First-principles data

* BePbSTe (R3m, No. 160), -1.2% [11-20] uniaxial strain: rev-vdW-DF2 volume 23.2 Å³ per atom
* trigonal Te (P3121): MACE-MPA-0 (machine-learned potential) (remark: doubtful: it relaxed to a cell whose proportions differ from the given one's by over 8%) volume 32.6 Å³ per atom [lab value: volume 33.94 Å³/atom (diffraction)]
* HfZrSe2Te2 (Pm), +1% uniaxial strain along [010]: PBE+D3(BJ) volume 26.7 Å³ per atom
* Zr2Nb2CN3 (I4/mmm), at 10 GPa: r²SCAN volume 11.2 Å³ per atom
* Ga3PAs2 (P3m1, No. 156), +1.5% (0001) biaxial strain: SevenNet-0 (machine-learned potential) volume 23.1 Å³ per atom
* GdNi3Sn6 (Pmmn, No. 59): PBE+U volume 21.0 Å³ per atom
* Hg4SSe2Te (Cm, No. 8): PET-OMAD-S (machine-learned potential) volume 29.2 Å³ per atom
* HfWO4 (Pc), +1% uniaxial strain along [001]: GGA-PBEsol volume 10.9 Å³ per atom